PBE+D3(BJ) predicts that rutile GeO2 (P42/mnm) (remark: doubtful: it includes the strain energy of another functional's geometry) has a ΔEf of -1.7 eV per atom. In the lab, it shows a formation enthalpy of -580.1 kJ/mol (298.15 K).

DFT (PBEsol) gives a neutral magnesium vacancy (V_Mg) (site 5 of 5) in Mg5O6Zn (Cm, monoclinic) (36-atom cell, from the pure elements) a formation energy E_f of 8.2 eV.

PBE+D3(BJ) predicts that MoS4W (Pmma, orthorhombic) has a length of lattice vector a of 12.10 Å, a b lattice parameter of 3.152 Å, a c of 5.459 Å, a D_calc of 6.510 g/cm3, an average nearest-neighbour interatomic distance of 2.401 Å and an avg. distance from W to its 6 NNs of 2.403 Å.

HSE06@PBE predicts that a (0001) slab of akimotoite (magnesium metasilicate) (4.6 Å film) has a theoretical energy band gap of 4.8 eV. As measured, bulk MgSiO3 (enstatite, Pbca) has a band gap of 8.8 eV (300 K, normal-incidence specular reflectance).

HSE06 hybrid DFT predicts that O8TiVW2 (Cm, monoclinic) has a magnetic moment per atom of 0.1 μB/atom.

DFT (PBEsol) gives the (110) surface of rock-salt TiN (Fm-3m) (6.0 Å film) a workfunction of 3.3 eV. Experimentally, TiN (Fm-3m) has a work function of 3.74 eV.

DFT (PBEsol) predicts that a neutral Mg vacancy in MgZnO2 (P3m1) (under +2% of biaxial strain in the (0001) plane, 36-atom cell) has an avg. 1NN radial relaxation around the defect (+ outward, − inward) of 0.273 Å and a largest displacement magnitude among host-lattice atoms of 0.438 Å.

DFT-LDA gives a 2D sheet of tetradymite-type Sb2SeTe2 (3 layers) a conduction band minimum below the vacuum level of 4.7 eV.

PET-MAD-S 1.6+D3(BJ) (machine-learned potential) predicts that MoSeTe (C2/m, monoclinic) has a ΔEf of -0.5 eV per atom.

PBE+D3(BJ) predicts that a neutral selenium antisite on the tungsten site (Se_W) (next to 3 S and 3 Se) in S3SeW2 (P3m1, trigonal) (24-atom cell) has an avg. 1NN radial relaxation around the defect (+ outward, − inward) of 0.071 Å and a largest displacement magnitude among host-lattice atoms of 0.159 Å.

DFT (PBEsol) predicts that a (11-20) slab of ω-titanium (9.0 Å film) has a workfunction of 4.5 eV. In experiments on Ti (P63/mmc), the work function is 4.09 eV (thermionic emission).

PET-OMAD-S (machine-learned potential) predicts that Ge2Pb3Si (P3m1, trigonal) has a mean atomic volume of 31 Å^3/atom.